DFT results

PBE gives L12 MnZn₃ (Pm3̄m) (ferromagnetic) a cell length a of 3.805 Å, a density ρ of 7.568 g/cm3 and an average nearest-neighbor distance ⟨d_NN⟩ of 2.691 Å. As measured, MnZn3 (Pm-3m) has a = 3.86 Å (diffraction).

PBEsol predicts that VPt₂Si₃ (Pmc2₁) ((001) in-plane biaxial strain of +2.4%, no out-of-plane cell relaxation) has a calculated bandgap energy of 0.0 eV.

HSE06@PBE gives Sr₂PdO₃ (Immm) ((100) in-plane biaxial strain of +1.5%, no out-of-plane cell relaxation) a calculated smallest valence-to-conduction band gap at the same k-point of 2.061 eV.

PBE+D4 gives CdI2-type magnesium bromide a bulk modulus K of 19 GPa.

WC gives manganese telluride (Cmc2₁) a maximum atom-resolved spin moment of 4.383 μ_B. Experimentally, MnTe (NiAs type, P63/mmc) has an ordered moment of 5 μB (for Mn).

LDA gives CsSnClI₂ (Pmmm) a calculated smallest valence-to-conduction band gap at the same k-point of 1.710 eV.

LDA predicts that AlCu₂InO₄ (C2/m) has an average electron effective mass of 0.51 mₑ.

LDA predicts that VSn2S6 (P-3m1) has a DOS within ~0.2 eV of E_F of 0.305 states/eV per atom, a spin polarization P close to the Fermi level of 83.81 % and a maximum atom-resolved spin moment of 1.383 μ_B.